C16H2Br2F10N4 [P-1], external pressure of 6 GPa / r2SCAN+D3(BJ) / calculated band gap: 1.7 eV
AgBa4MgSn4 [Cm], shear strain of +4.5% between the [100] and [010] directions / PBEsol / calculated band gap: 0.0 eV
W8Zn [I4/mmm] / vdW-DF-cx / calculated band gap: 0.0 eV
WSn3S5Se3 [Cm] / HSE06 / calculated band gap: 0.0 eV
hexagonal FeGeMn / optB88-vdW / calculated band gap: 0.0 eV
W2AlC [P63/mmc], +1.12% shear strain between [11-20] and [0001] / HSE06 / calculated band gap: 0.0 eV
Ga2S3 (gallium sesquisulfide) [R-3m], external pressure of 1.5 GPa / HSE06+D3(BJ) / calculated band gap: 0.8 eV [measured: Ga2S3 (monoclinic, Cc) at ambient pressure: band gap 3.05 eV (single crystal, 300 K, thermoreflectance)]
Br2Cl2In2Pb [C2/m] / TPSS / calculated band gap: 1.7 eV
ScPt5As [P4/mmm] / HISS / calculated band gap: 0.0 eV
CaH6LuNa [P-6], under biaxial strain of -0.8% in the (11-20) plane / MN15 / calculated band gap: 6.0 eV
Cu3Ge (copper germanide) [Pm-3m] / PBEsol+D3(BJ) / calculated band gap: 0.0 eV
Co2Ge4NiPt [Pm] / r2SCAN+rVV10 / calculated band gap: 0.0 eV
Cl6SiSr [Fm-3m], constrained to the BaSiCl6 lattice / HSE06 / calculated band gap: 3.8 eV
Cd3LaZr2 [P4/mmm], on the lattice of Mg3LaZr2 / r2SCAN+rVV10 / calculated band gap: 0.0 eV
C6H10O6 [C2], external pressure of 2 GPa / ωB97X / calculated band gap: 11.5 eV
Ba2LaO6Ta [R-3] / HSE06 (remark: doubtful: the cell's symmetry or starting geometry may have kept it from a lower structure) / calculated band gap: 5.2 eV
La4SbAs2Te [P2/m] / r2SCAN+SOC / calculated band gap: 0.0 eV
BaCoLa2 [R-3m] / PBEsol / calculated band gap: 0.0 eV
C6H16O14 [P-1] / LDA / calculated band gap: 4.9 eV
Hf2S10SnTi2 [C2/m], under biaxial strain of +1.6% in the (100) plane / vdW-DF-cx / calculated band gap: 0.4 eV
CClF3 (CFC-13) [Cmc21], external pressure of 3 GPa / M06 / calculated band gap: 9.2 eV
rhombohedral graphite (carbon) [R-3m], uniaxial [11-20] strain of -0.75% / HSEsol / calculated band gap: 0.0 eV [measured: unstrained C (diamond, Fd-3m): band gap 5.47 eV (300 K)]
alpha-PbO2-type SnO2 [Pbcn] / PBEsol+SOC / calculated band gap: 1.3 eV [measured: SnO2 (Pbcn): band gap 3.74 eV (film, optical transmission)]
BGa3N8Sb4 [P3m1], constrained to the Ga3Al4BN8 lattice / HSE06 / calculated band gap: 0.0 eV
B-tantala / TM / calculated band gap: 3.3 eV [measured: Ta2O5 (Amm2): band gap 4.0 eV (powder, diffuse reflectance)]
IPSrZr [R3m] / sX-LDA / calculated band gap: 0.0 eV
C7H4Cl2O [P21], at 4 GPa / r2SCAN+rVV10 / calculated band gap: 2.6 eV
AgNi3Sn3 [Cm] / HSE12s / calculated band gap: 0.0 eV
Cu4Ge4Y3 [Immm], uniaxial [001] strain of +3% / LDA / calculated band gap: 0.0 eV
BrPdSe [C2/m] / evGW0@r2SCAN / calculated band gap: 1.8 eV
Cs2KTiF6 [Fm-3m], -2.25% biaxial strain in the (111) plane / PBEsol / calculated band gap: 0.0 eV
MgSSeZn [Pm], under biaxial strain of -1.6% in the (001) plane / r²SCAN / calculated band gap: 2.6 eV